| crystal | symmetry | case | observed | method | remark | result |
|---|---|---|---|---|---|---|
| CdZn₂SeTe₂ | P2 | uniaxial strain ∥ [010]: +2.4% | - | LDA | - | V/N 24.8 Å3/atom |
| intermetallic LaNi₂Al₃ | P6/mmm | - | - | GGA-PBEsol | - | frequency of the lowest Γ-point optical mode (negative values denote imaginary frequencies) 115.8 cm^-1; phonon-induced electrical resistivity parallel to the basal plane at 300 K 31.78 μΩ-cm; 300 K lattice-scattering resistivity along c 20.31 μΩ-cm; electron-phonon coupling constant λ 0.580; electronic mean free path ℓ at 300 K 5.150 nm |
| cubic TiS₂ | - | - | TiS2 (P-3m1): formation enthalpy = -407.1 kJ/mol (298 K) | SevenNet-0 (machine-learned potential) | - | formation enthalpy -1.28 eV atom⁻¹ |
| lead zirconium fluoride PbZrF₆ | Fm3̄m | - | - | r²SCAN | - | theoretical smallest direct gap 5.930 eV |
| intermetallic TiCoNi | Imma | - | - | GGA-PBEsol | - | net spin moment 0.04 μ_B/atom |
| sodium lead selenide Na₂PbSe₂ | P3̄m1 | - | - | r²SCANh | - | theoretical Eg 2.22 eV |
| PdNO₂Br₆ | Cmmm | under 1.5 GPa | - | r²SCAN+D3(BJ) | - | a 7.864 Å; cell length b 8.884 Å; cell length c 6.806 Å; ρ_calc 4.413 g/cm3; mean NN distance 2.058 Å; average first-shell bond length around the Br site 2.458 Å |
| Ga4AlAs2Bi3 | Imm2 | on the lattice of Ga4AlAs2Sb3 | - | HISS | doubtful | theoretical smallest direct gap 0.277 eV |
| SrCaMg₄In₂Sn₂ | Amm2 | - | - | HSE12 | - | theoretical Eg 0.00 eV |
| Ge₂AlTaO₆ | Pmm2 | - | - | MS-PBEl | - | electron band mass 0.40 m_0 |
| intermetallic CaScCu₂Pb₂ | P3̄m1 | (0001) in-plane biaxial strain of +0.5% | - | r²SCAN+SOC | - | density of electronic states g(E) within roughly 0.2 eV on either side of the Fermi level 0.403 states/eV per atom; avg. in-plane stress (+ = tension) 0.577 GPa |
| cobalt tungsten nitride CoWN₂ | P6₃mc | - | - | HSE | not the ground state | V/N 10.4 Å3/atom |
| hexagonal close-packed Al | - | uniaxial strain ∥ [0001]: -0.8% | unstrained Al (phase not stated): band gap = 0 eV (a metal, no gap) | HSE | - | theoretical Eg 0.00 eV |
| magnesium mercury zinc telluride MgHgZn₂Te₄ | P3m1 | - | - | BEEF-vdW | - | theoretical Eg 0.31 eV |
| CdB₂SiO₆ | R3̄ | - | - | MACE-MPA-0 (machine-learned potential) | - | VRH shear modulus G 79.19 GPa; Young's modulus E in the Hill approximation 204.0 GPa; elastic stiffness coefficient c11 385.1 GPa; elastic stiffness coefficient c12 120.4 GPa; elastic stiffness coefficient c13 83.01 GPa; elastic stiffness coefficient c33 194.2 GPa |
| I₃BrCl₄ | Pm | - | - | HSE06+D3(BJ) | - | bulk modulus B0 9 GPa |
| BeTe | P42/mnm | -2% uniaxial strain along [110] | unstrained BeTe (zinc blende, F-43m): smallest direct gap = 4.1 eV (300 K, optical reflection) | GGA-PBEsol | - | theoretical smallest direct gap 1.919 eV |
| Ag2ZnSiTe4 | I-4 | - | - | GW (G0W0 from r²SCAN) | - | theoretical smallest direct gap 1.593 eV |
| Ba2SrZr3O9 | P63/mmc | - | - | MACE-MPA-0 (machine-learned potential) | - | V/N 15.8 Å3/atom |
| MgCdSi₂Sb₃P | P1 | - | - | HISS+SOC | - | theoretical Eg 1.46 eV |
| silver aluminum sulfide AgAlS₂ | Pna2₁ | under 6 GPa | AgAlS2 (I-42d) at ambient pressure: band gap = 3.19 eV (single crystal, 300 K, thermoreflectance) | DD-RSH-CAM | - | theoretical smallest direct gap 4.217 eV |
| copper silicide Cu₂Si | Immm | - | - | vdW-DF2 | doubtful: it relaxed to a cell whose proportions differ from the given one's by over 8% | frequency of the lowest Γ-point optical mode (negative values denote imaginary frequencies) -43.40 cm^-1 |
| BaAg₂GeSi | Fmm2 | - | - | HSE | - | V/N 22.5 Å3/atom |
| SrSn₂Br₅Cl | Cm | - | - | r²SCAN | - | electron band mass 0.80 m_0 |